{"formula": "Al3 As8 B5", "sg": "Pm, no. 6", "case": "under 6 GPa", "xc": "DFT (r2SCAN)", "density of states N(E) averaged over approximately E_F ± 0.4 eV [states/eV per atom]": 0.200}
{"formula": "Ir3Ni3Cd8", "sg": "C2/m", "xc": "DFT (PBE)", "shortest Ni–neighbor distance in the first coordination shell [Å]": 2.553, "maximum first-shell Ni–neighbour separation r_max [Å]": 3.237}
{"formula": "ordered Bi2S1.5Te1.5", "sg": "C2/m, no. 12", "xc": "PBE+D3(BJ)", "volume per atom [Å3/atom]": 30.3}
{"formula": "tetradymite-type Sb2SeTe2", "sg": "R-3m, no. 166", "case": "(0001)-plane biaxial strain: +1.5%", "xc": "PBE+D3(BJ)", "lowest ω_opt(Γ) (< 0 if imaginary) [1/cm]": 49.04}
{"formula": "B2 N3 Sc1", "sg": "P3m1, no. 156", "case": "constrained to the AlB2N3 lattice", "xc": "DFT-LDA", "calculated E_g (direct) [eV]": 1.370}
{"formula": "K1 La1 O6 Ti2", "sg": "Amm2, no. 38", "case": "+1% axial strain in the [100] direction", "xc": "DFT (PBEsol)", "maximum first-shell Ti–neighbour separation r_max [Å]": 2.025, "average lateral strain [%]": -0.291}
{"formula": "Ca1 O6 Pb1 Ti2", "sg": "Pmm2, no. 25", "xc": "DFT (r2SCAN)", "calculated E_g (direct) [eV]": 3.321}
{"formula": "Bi1 Cr4 Li1 O8", "sg": "I-4m2, no. 119", "case": "+3.6% axial strain in the [100] direction", "xc": "DFT (PBEsol)", "volume per atom [Å3/atom]": 11.1}
{"formula": "N2 Nb1 Zr1", "sg": "P-6m2, no. 187", "xc": "DFT (PBEsol)", "volume per atom [Å3/atom]": 11.0}
{"formula": "ordered Sn0.25Ge0.375Si0.375", "sg": "Cm, no. 8", "xc": "r2SCAN+rVV10", "volume per atom [Å3/atom]": 24.4}
{"formula": "Mo2Ru5Co", "sg": "Amm2", "case": "+1% biaxial strain in the (010) plane", "xc": "DFT (PBE)", "density of states N(E) averaged over approximately E_F ± 0.2 eV [states/eV per atom]": 0.912, "strain-induced change in total energy [meV per atom]": 4.624, "average in-plane stress (tensile positive) [GPa]": 5.548}
{"formula": "Si3Sb4", "sg": "P63/m", "case": "-1.5% uniaxial strain along [1-100]", "xc": "DFT (PBEsol)", "volume per atom [Å3/atom]": 31.2}
{"formula": "Li2 Nb1 O6 Ta1", "sg": "R-3, no. 148", "case": "(0001)-plane biaxial strain: +2.4%", "xc": "DFT (PBE)", "length of lattice vector a [Å]": 5.335, "length of lattice vector c [Å]": 13.63, "theoretical density [g/cm^3]": 5.690, "average nearest-neighbor distance [Å]": 2.020, "shortest O–neighbor distance in the first coordination shell [Å]": 2.004, "maximum first-shell O–neighbour separation r_max [Å]": 2.086}
{"formula": "Al4 Cu2 Ni1 Pt1", "sg": "Pmmm, no. 47", "xc": "PET-OMat-S (machine-learned potential)", "lowest ω_opt(Γ) (< 0 if imaginary) [1/cm]": 83.18}
{"formula": "S1 Se1 Sn1", "sg": "P2/m, no. 10", "case": "+1% axial strain in the [001] direction", "xc": "B3PW91", "calculated energy gap [eV]": 1.74, "measured": "S1 Se1 Sn1 (alloy, P-3m1): band gap 1.59 eV (nanostructure, diffuse reflectance)"}
{"formula": "Si2 Ta1 W1", "sg": "R-3m, no. 166", "xc": "DFT (PBE)", "E_f [eV/atom]": 0.27}